Crystal  Symmetry  Case  Functional  Remark  Top optical phonon [cm-1]  expt.
boron arsenide  P63/mmc  +0.5% (0001) biaxial strain  r2SCAN+rVV10  without LO-TO splitting  822  unstrained BAs (zinc blende, F-43m): highest zone-centre phonon 698 cm⁻¹ (single crystal, 294 K, Raman spectroscopy)